| crystal | symmetry | system | measured | functional | remark | result |
|---|---|---|---|---|---|---|
| AlSb | - | - | hole mass = 0.4 m_e (mean value) | mBJ | - | hole mass (harmonic mean over directions) 0.233 m_e |
| GaAl2PAs2 | I-4m2 | - | - | PW91 | - | hole mass (harmonic mean over directions) 0.222 m_e |
| YAlN2 | P3m1 | -1% biaxial strain in the (0001) plane | - | rSCAN | - | hole mass (harmonic mean over directions) 1.506 m_e |
| cubic K3Bi | Fm-3m | at 1.5 GPa | - | LDA | doubtful | hole mass (harmonic mean over directions) 0.766 m_e |
| ordered Mg₀.₅Zn₀.₅Se | P3m1 | -1% biaxial strain in the (0001) plane | - | revTPSS | - | hole mass (harmonic mean over directions) 0.370 m_e; energy relative to the unstrained cell 2.371 meV/atom; mean in-plane stress, positive in tension -0.982 GPa |
| CaZn₂O₃ | I4/mmm | - | - | PBEsol | - | hole mass (harmonic mean over directions) 0.953 m_e |
| SrMg2N2 | P-3m1 | - | - | r²SCAN | - | hole mass (harmonic mean over directions) 0.549 m_e |
| CdTe | - | - | hole mass = 0.63 m_e (zincblende, 300 K), shear modulus = 14.2 GPa, Young's modulus = 37.3 GPa, C11 = 53.5 GPa (cubic), C12 = 37.4 GPa (single crystal, 300 K) | PBEsol | - | hole mass (harmonic mean over directions) 0.133 m_e; shear modulus (Hill average) 14.08 GPa; Young's modulus (Hill average) 37.98 GPa; elastic constant C11 53.19 GPa; elastic constant C12 36.14 GPa |
| CaBe₂P₂ | P-3m1 | - | - | r2SCAN+D3(BJ) | - | hole mass (harmonic mean over directions) 0.274 m_e |
| ordered Rb₀.₅K₀.₅F | P4/mmm | - | - | PBE | doubtful | hole mass (harmonic mean over directions) 2.800 m_e |
| YGaN₂ | P-4m2 | +0.75% biaxial strain in the (110) plane | - | PW91 | - | hole mass (harmonic mean over directions) 1.510 m_e; energy relative to the unstrained cell 0.578 meV/atom; mean in-plane stress, positive in tension 0.778 GPa |
| zinc-blende ZnS | F-43m | - | hole mass = 0.59 m_e (zincblende, 300 K) | revPBE+D3(BJ) | - | hole mass (harmonic mean over directions) 0.377 m_e |